First-principles data

formula & space group & case & expt. & method & remark & net magnetic moment [μB per atom] \\
\hline
MoPt2S6 & C2/m & - & - & rev-vdW-DF2 & - & 0.19 \\
Sc2MnCo3 & Cmmm & on the lattice of Sc2MnRh3 & - & GGA-PBEsol & - & 0.78 \\
Ni4In & Imma & - & - & r²SCAN & - & 0.31 \\
V2SSe3 & Pmm2 & - & - & vdW-DF-C09 & - & 0.30 \\
Fe3Sn & P63/mmc & on the lattice of Fe3Ga & Fe3Sn (P63/mmc): net moment = 1.7 μB/atom (at 2 K, by SQUID magnetometry, on a single crystal) & GGA-PBEsol & - & 1.50 \\
NpNi2Ge2 & P4/mmm & - & - & PBEsol+SOC & - & 0.01 \\
NpPd2Si2 & I4/mmm & - & - & r²SCAN & not the ground state & 0.80 \\
Sn2CoNi9 & P4/mmm & - & - & GGA-PBEsol & - & 0.38 \\
MnCo3Pt2Ni2 & P-4m2 & at 12 GPa & - & GGA-PBEsol & - & 1.20 \\
Sr2ZrRuO6 & Fm-3m & - & - & mTASK & - & 0.20 \\
Mn3Ga & Pm-3m & - & Mn3Ga (D022, I4/mmm): saturation moment per atom = 0.26 μB & r²SCAN & - & 2.57 \\
RbKMoCl4Br2 & C2 & -1.2% uniaxial strain along [001] & - & r²SCAN & - & 0.22 \\
U2Cu4Sb5 & I4/mmm & - & - & GGA-PBEsol & - & 0.36 \\
CrOCl & - & two-dimensional structure, +1% uniaxial strain in its plane, at right angles to a shortest lattice vector & - & LAK & - & 1.00 \\
Ru3Ni2Co2 & C2/m & - & - & GGA-PBEsol & - & 0.41 \\
Fe2PtPdNi4 & P4/mmm & - & - & PBEsol+SOC & - & 1.16 \\
Ni2AgCu5 & C2/m & +2% biaxial strain in the (010) plane & - & r²SCAN & - & 0.10 \\
Nb2RuIrO8 & Imm2 & +1% biaxial strain in the (001) plane & - & LDA & - & 0.04 \\
MoO2 & Pa-3 & - & - & SCAN+rVV10 & - & 0.67 \\
Cr5NiTe8 & P2/m & -1% biaxial strain in the (001) plane & - & HSE06 & doubtful & 1.01 \\
Fe5Sn & P-3m1 & -3% biaxial strain in the (0001) plane & - & GGA-PBEsol & - & 1.81 \\
HfV2Se6 & C2/m & - & - & optPBE-vdW & - & 0.24 \\
Mg6MnAs2 & P-62m & P-62m order with 50% unlike pairs & - & mBEEF & - & 0.46 \\
CrRu2ZnGa & Pmmn & - & - & optB86b-vdW & - & 0.22 \\